Sb_Te (next to 6 Sn) in cubic Sn3PbTe4 (Pm-3m) (sublattice concentration 1/16) was studied in GGA-PBE (remark: doubtful), where its substitution energy E_sub equals 0.65 eV.
Within GGA-PBE, TiSiC2 (P3m1) is found to have a lattice parameter a of 3.193 Å and a lattice constant c of 21.42 Å.
Within GGA-PBE, a (11-20) slab of rhombohedral CoNiSi4 (R-3m) (5.7 Å thin film) is found to have an E_surf of 1.57 J/m².
Within GGA-PBE, monoclinic lithium nickel oxide (LiNiO2) (C2/m) is found to have a lattice parameter a of 5.204 Å, a b-axis lattice constant of 2.806 Å, a lattice constant c of 5.121 Å, a calculated density of 4.694 g/cm3, a mean distance to the closest neighbouring atom of 1.958 Å and a β (conventional cell) of 112.5 deg. In the lab, LiNiO2 (R-3m) shows a density of 4.78 g/cm³.
A (110) slab of tetragonal NaAgCl2 (P4/mmm) (11.0 Å thin film) was studied in GGA-PBEsol, where its E_surf equals 0.17 J/m².
A (10-10) slab of β-diplatinum silicide (16.9 Å thin film) was studied in GGA-PBEsol, where its E_surf equals 1.78 J/m².
Within HSE06@PBE, a 2D sheet of tetragonal zinc iodide (ZnI2) (P4_2/nmc) (2-layer-thick film) is found to have a calculated Eg^dir of 3.585 eV. Experiment gives bulk ZnI2 (I41/acd) a band gap of 4.75 eV.
hexagonal Ti2AlN (P6_3/mmc) was studied in optB88-vdW, where its average DOS within approximately ±0.4 eV of the Fermi level equals 0.465 states/eV per atom.
PtCoSi4 (R-3m) was studied in MACE-MPA-0 (machine-learned potential), where its V/N equals 14.6 Å³/atom.
Within GGA-PBEsol, In2AlSb3 (P3m1) is found to have a V/N of 32.8 Å³/atom.
Within r2SCAN meta-GGA, a sheet of Cr3PtSe8 is found to have a WF of 5.99 eV.
tetragonal VFe3N (P4/mmm) was studied in revPBE (remark: doubtful), where its average DOS within approximately ±0.4 eV of the Fermi level equals 1.018 states/eV per atom, its spin polarization ratio near the Fermi energy equals -18.76 % and its maximum local spin moment equals 2.386 Bohr magnetons.
hexagonal TiCo6Si6 (P6/mmm) was studied in GGA-PBEsol, where its V/N equals 11.4 Å³/atom.
A 2D sheet of In6Te3Se2S was studied in GGA-PBE (remark: doubtful: it includes the strain energy of another functional's geometry), where its enthalpy of mixing from the two-dimensional end members In2TeSe and In2TeS of the same structure type equals -1.216 meV atom⁻¹.
Within GGA-PBEsol, RuFe2Ni (P4/mmm) is found to have a magnetization M of 1.77 μB per atom.
rutile WO2 (P42/mnm) was studied in WC, where its V/N equals 11.0 Å³/atom. Experimentally, WO2 (P21/c) has a volume of 11.09 Å³/atom (diffraction).
Within GGA-PBEsol, a (11-20) slab of trigonal ordered Sn0.25Si0.75C (P3m1) (8.0 Å thin film) is found to have an E_surf of 2.22 J/m².
V_Ge[0] in monoclinic GeSi2O6 (C2) (36-atom supercell) was studied in HSE06@PBE, where its calculated max. energy gap near EF equals 3.685 eV, its calculated energy gap between occupied and unoccupied states equals 1.091 eV, its M_tot per cell equals 4 Bohr magnetons and its maximum local spin moment equals 0.537 Bohr magnetons.
A (010) slab of monoclinic ordered In0.75Al0.25As (Cm) (4.2 Å thin film) was studied in revTPSS (remark: doubtful: it includes the strain energy of another functional's geometry), where its E_surf equals 0.43 J/m².
Within r2SCAN meta-GGA, Sb_P[0] in orthorhombic Al3InPAs2Sb (Amm2) (32-atom supercell) is found to have a mean outward relaxation of the nearest neighbours around the defect of 0.190 Å and a largest atomic shift in the host crystal of 0.248 Å.
Within r2SCAN meta-GGA, V_Cd[0] in wurtzite cadmium sulfide (36-atom supercell) (remark: doubtful: the moment doesn't fit the electron count, so bands are partly filled on this k-mesh) is found to have a M_tot per cell of 1.25 Bohr magnetons and a maximum local spin moment of 0.158 Bohr magnetons.
As_Al[0] (next to 1 N) in trigonal InAl3N3As (P3m1) ((0001) biaxial strain ε = +3% (indexed on the ordered crystal's axes), 32 atoms per cell, elemental reference states) was studied in GGA-PBE (remark: doubtful: it includes the strain energy of another functional's geometry), where its E_form equals 0.72 eV.
Within BLYP, a (10-10) slab of trigonal TiMoN2 (P-3m1) (9.8 Å thin film) is found to have a WF of 3.93 eV.
Mg_Li in monoclinic Li2ZnSnO4 (C2/m) (with 12.5% magnesium) was studied in GGA-PBE, where its lattice parameter a equals 10.18 Å, its b-axis lattice constant equals 3.149 Å, its lattice constant c equals 5.372 Å, its average distance from the impurity site to the 6 nearest atoms equals 2.163 Å and its ΔV/V (per-atom volumes) equals 2.171 %.